DFT results

Cu2 Mg1 N2 (P3̄m1, No. 164) | PET-OMAD-S (machine-learned potential) (remark: without LO-TO splitting) | ω_max(Γ) 451 cm⁻¹
BaSrTi₂O₆ (BST 50/50) (P4/mmm, No. 123) | rSCAN (remark: doubtful: it includes the strain energy of another functional's geometry) | total energy with respect to the Pmm2-ordered phase 4.147 meV/atom
Cl1 Sb1 Sr2 (P3m1, No. 156) | GGA-PBE | theoretical minimum direct band gap 1.310 eV
In2 La1 O6 Y1 (P3m1, No. 156), 3 GPa | GGA-PBEsol | theoretical band gap E_g 1.56 eV
NbO₂ (niobium(IV) oxide) (R3̄m, No. 166) | LDA | density of electronic states g(E) within roughly 0.2 eV on either side of the Fermi level 0.840 states/eV per atom | mean Fermi velocity ⟨v_F⟩ 2.713 10⁵ m/s
TaVO5 (P21/m), +2.4% biaxial strain in the (001) plane | r²SCAN | CBM effective mass 3.31 mₑ
PbZrO₃ (lead zirconium oxide) (Amm2, No. 38), +0.75% uniaxial strain parallel to [010] | GGA-PBEsol | volume per atom 14.5 Å3/atom; vs measured: unstrained PbZrO3 (Amm2): volume = 14.36 Å³/atom (diffraction)
Mn1 Sn1 Ti2 (Fm3̄m, No. 225) | LDA (remark: doubtful) | density of electronic states g(E) within roughly 0.2 eV on either side of the Fermi level 1.344 states/eV per atom | mean Fermi velocity ⟨v_F⟩ 1.624 10⁵ m/s